First-principles data

* CuScO2 (P3m1), at 4 GPa: DFT (PBE) volume 12.1 Å³ per atom; vs observed: CuScO2 (P63/mmc) at ambient pressure: volume = 12.78 Å³/atom (200 K, diffraction)
* MnFeCo$_{3}$Ni$_{3}$ (P4mm, tetragonal): SevenNet-l3i5 (machine-learned potential) volume 10.9 Å³ per atom
* Zn$_{2}$SSe (P-4m2, tetragonal), +0.8% (110) biaxial strain: Stillinger-Weber (force field) volume 21.6 Å³ per atom
* Si$_{4}$CGe$_{3}$ (Amm2, orthorhombic), +0.5% axial strain in the [010] direction: MACE-MPA-0 (machine-learned potential) volume 18.6 Å³ per atom
* PtNi$_{3}$GeSi$_{3}$ (Pm, monoclinic), -1% axial strain in the [100] direction: DFT (PBEsol) volume 12.9 Å³ per atom
* BaTi$_{3}$O$_{6}$ (P4/mmm, tetragonal): DFT (PBEsol) volume 11.7 Å³ per atom
* IrNiSi2 (Pmm2), +1% biaxial strain in the (001) plane: PET-OMAD-S (machine-learned potential) volume 12.6 Å³ per atom
* WCo (Pm-3m, cubic): r2SCAN meta-GGA volume 13.5 Å³ per atom